{"formula": "trigonal Ga₂GeSe₂", "sg": "P3m1", "xc": "optB86b-vdW", "atomic volume [Å³/atom]": 24.8}
{"formula": "rhombohedral MgAl₂Te₂S₂", "sg": "R3̄m", "xc": "r2SCAN+rVV10", "atomic volume [Å³/atom]": 26.1}
{"formula": "V2O5", "sg": "P4/n", "experiment": "V2O5 (Pmmn): volume = 12.65 Å³/atom (diffraction)", "xc": "r2SCAN+U+rVV10", "atomic volume [Å³/atom]": 12.1}
{"formula": "cubic ScMgPtTl", "sg": "F4̄3m", "xc": "r²SCAN", "atomic volume [Å³/atom]": 18.6}
{"formula": "tetragonal CoPtP", "sg": "P4/nmm", "xc": "r²SCAN", "atomic volume [Å³/atom]": 12.5}
{"formula": "tetragonal LiRaCl₃", "sg": "P4/mbm", "xc": "r2SCAN+rVV10", "atomic volume [Å³/atom]": 23.5}
{"formula": "D022 NbAl3", "sg": "I4/mmm", "xc": "r²SCAN", "atomic volume [Å³/atom]": 15.7}
{"formula": "CsCuZrSe3", "sg": "Cmcm", "experiment": "volume = 26.32 Å³/atom (153 K, diffraction)", "xc": "r2SCAN+rVV10", "atomic volume [Å³/atom]": 26.4}